Calculated properties

Within HSE06 hybrid DFT, trigonal Cs2TcF6 (#164) is found to have a theoretical band gap of 4.49 eV.
orthorhombic Cs2AgF4 (#64) was studied in r2SCAN meta-GGA, where its Curie temperature equals 16 K, its mean field temperature equals 82 K, its Curie Weiss temperature equals 82 K and its magnon bandwidth equals 104 meV. As measured, Cs2AgF4 (Cmce) has a Curie temperature of 15 K (roughly, by SQUID magnetometry, on a powder) and a Curie-Weiss temperature of 30 K (from the paramagnetic susceptibility).